First-principles data

crystal  space group  system  theory  remark  result  experiment
TiVO4  P2  -  DFT-PBE  doubtful: the average over energy may be far from the value at the Fermi level itself, and can even change the other way  spin polarization near EF 75.07 %  -
HfZr3C2N2  Pmm2  -  PET-OMat-S (machine-learned potential)  -  compression modulus 231 GPa  -
trigonal Se  P3221  -  PBE+D3(BJ)  -  average electron effective mass 0.09 m_0  -
VTe2  -  free-standing 2D crystal  DFT-PBEsol  -  lowest q = 0 optical phonon frequency ν_opt (minus sign if imaginary) 88.36 cm-1  -
Ge3N4  P31c  (11-20) biaxial strain, ε = +1.5%  CHGNet 0.3.0 (machine-learned potential)  -  atomic volume 12.9 Å3/atom  -
2H-WSe2  -  (0001) in-plane biaxial strain of +3.6%, no out-of-plane cell relaxation  GFN1-xTB (tight binding)  without LO-TO splitting  highest optical phonon frequency at Γ 295 cm-1  unstrained WSe2 (P63/mmc): highest zone-centre phonon 310 cm⁻¹ (resonant Raman scattering)
FeCoSi4  Imma  -  MACE-MPA-0 (machine-learned potential)  -  Hill-averaged shear modulus GH 38.98 GPa; E_Hill 108.4 GPa; maximum zone-centre phonon frequency ω_max of the modelled cell 332.4 cm-1; energy relative to the ordered R-3m structure -0.457 meV per atom  -
InAuP2O6  C2  -  MACE-MPA-0+D3(BJ) (machine-learned potential)  without LO-TO splitting  highest optical phonon frequency at Γ 1017 cm-1  -
SnPb3Se3Te  P4mm  -  DFT (LDA)  doubtful  atomic volume 28.8 Å3/atom  -
ordered GeS0.5Se0.5  P21/m  -  DFT-r2SCAN  -  calculated bandgap 1.12 eV  GeS0.5Se0.5 (alloy, Pnma): band gap 1.28 eV (optical absorption)
Cs2CuBiCl6  P4/mmm  -  PET-MAD-S 1.6 (machine-learned potential)  -  stiffness matrix element C44 11.63 GPa  -
MgZn2O3  Imm2  -  DFT-PBEsol  -  average electron effective mass 0.22 m_0  -
SnMgO2  P4mm  -  MACE-MPA-0 (machine-learned potential)  doubtful: it includes the strain energy of another functional's geometry  ΔHf -1.89 eV atom⁻¹  -
fcc Ir  Fm-3m  -  DFT-PBEsol  -  atomic volume 14.0 Å3/atom  volume 14.15 Å³/atom (diffraction)
KLiPb2Cl6  P4/mmm  -  DFT-PBE  -  atomic volume 36.3 Å3/atom  -
B1 LiCl  -  (110) biaxial strain, ε = -1%  DFT-PBEsol  -  E(ε) − E(0) 0.948 meV per atom; average of the two in-plane principal stresses (tension taken as positive) -0.794 GPa  -